{"formula": "SrAl2Te4", "sg": "I422", "case": "-2.25% biaxial strain in the (001) plane, other dimensions held", "xc": "ωB97X", "calculated band gap [eV]": 6.3}
{"formula": "O₂S₃Sb₂Sr₂", "sg": "#12", "case": "+2.4% biaxial strain in (001), no Poisson relaxation", "observed": "unstrained O2S3Sb2Sr2 (P21/c): band gap 2.44 eV (powder, diffuse reflectance)", "xc": "HSE", "calculated band gap [eV]": 1.6}